DFT results

HSE06 run on zinc-blende BP (space group F-43m) finished: calculated smallest valence-to-conduction band gap at the same k-point = 4.383 eV; vs lab value: BP (F-43m): smallest direct gap 4.25 eV (film, photo- and electroreflectance)
HSE06@PBE run on ordered Ba0.25Ca0.75O (space group C2/m) finished: calculated smallest valence-to-conduction band gap at the same k-point = 4.817 eV
PBEsol+D3 run on sinoite (disilicon dinitride oxide) finished: calculated smallest valence-to-conduction band gap at the same k-point = 4.992 eV
HSE06 run on ordered ZnTe0.5S0.5 (space group P-4m2) finished: calculated smallest valence-to-conduction band gap at the same k-point = 1.836 eV
B3LYP run on AgInBr2 (space group P-3m1), +3% biaxial strain in the (0001) plane finished: calculated smallest valence-to-conduction band gap at the same k-point = 2.825 eV
PBE+D3(BJ) run on ordered Mg0.5Cd0.5Te (space group I-42d) finished: calculated smallest valence-to-conduction band gap at the same k-point = 1.606 eV
r2SCAN run on Ba3AsPO8 (space group R3m), +4.5% uniaxial strain along [0001] finished: calculated smallest valence-to-conduction band gap at the same k-point = 5.218 eV
r2SCAN0 run on ordered Cd0.5Zn0.5O (space group Cm), +1.5% biaxial strain in the (001) plane finished: calculated smallest valence-to-conduction band gap at the same k-point = 2.433 eV
PBEsol run on Ba2ZrHfO6 (space group P4/mmm) finished: calculated smallest valence-to-conduction band gap at the same k-point = 3.454 eV
GW (G0W0 from PBE) run on h-boron nitride, +2% biaxial strain in the (0001) plane finished: calculated smallest valence-to-conduction band gap at the same k-point = 4.898 eV; vs lab value: BN (hexagonal (h-BN), P63/mmc): smallest direct gap 6.45 eV (film, doped, 300 K, photocurrent excitation spectroscopy)
r2SCAN run on Ti2Si3C5 (space group P3m1), -0.5% uniaxial strain along [0001] finished: calculated smallest valence-to-conduction band gap at the same k-point = 1.477 eV
HSE06@PBE run on ordered AlAs0.5Sb0.5 (space group R3m), +1.2% shear strain between [0001] and [1-100] finished: calculated smallest valence-to-conduction band gap at the same k-point = 1.074 eV